DFT results

* perovskite sodium iron trifluoride: r²SCAN+U volume 12 Å³/atom; vs experimental value: NaFeF3 (Cmcm): volume 11.95 Å³/atom (300 K, diffraction)
* Gd3YO6 (space group No. 36): r2SCAN volume 15 Å³/atom
* C6H5CuOS (space group No. 19): r²SCAN+rVV10 volume 10 Å³/atom; vs experimental value: volume 10.59 Å³/atom (diffraction)
* Rb4Cd3SnCl12 (space group No. 229): r²SCAN+rVV10 volume 29 Å³/atom
* Mg2Pd5Au (space group Pbam): r2SCAN volume 16 Å³/atom
* SrAuScSe3 (space group No. 12): r2SCAN volume 24 Å³/atom
* Cs3PtP2 (space group No. 15): r²SCAN+rVV10 volume 34 Å³/atom
* MgPd3Ga2 (space group No. 123): r2SCAN volume 15 Å³/atom
* Ti2Pt2GaAl (space group P-6m2): r2SCAN volume 15 Å³/atom
* AuSc6Se3S2 (space group C2/m): r2SCAN volume 20 Å³/atom
* Ra2Ca2Bi2S (space group No. 139): r²SCAN+rVV10 volume 37 Å³/atom
* Y2Ni2Cu3 (space group No. 12): r2SCAN volume 16 Å³/atom
* Sr2RhAuIn4 (space group Amm2): r2SCAN volume 25 Å³/atom
* NbPdZn2 (space group P4/mmm): r2SCAN volume 15 Å³/atom
* K2Ni2NpSe4 (space group C2/m): r2SCAN volume 25 Å³/atom
* Na3Np2PuS6 (space group No. 12): r2SCAN volume 24 Å³/atom
* Y6Fe2Zn (space group No. 71): r2SCAN volume 26 Å³/atom
* Ca2Mn2Si2C (space group C2/m): r2SCAN volume 17 Å³/atom
* K2BaP2O7 (space group No. 155): r2SCAN volume 18 Å³/atom
* BaSrYBiO6 (space group No. 216): r2SCAN volume 16 Å³/atom
* Zr4PdSn (space group No. 124): r2SCAN volume 22 Å³/atom
* PbLa2Br2 (space group No. 166): r²SCAN+rVV10 volume 36 Å³/atom
* C4H16Fe3N4Se4 (space group No. 15): r²SCAN+rVV10 volume 11 Å³/atom; vs experimental value: volume 10.92 Å³/atom (90 K, diffraction)
* SrSnCl4 (space group No. 119): r²SCAN+rVV10 volume 34 Å³/atom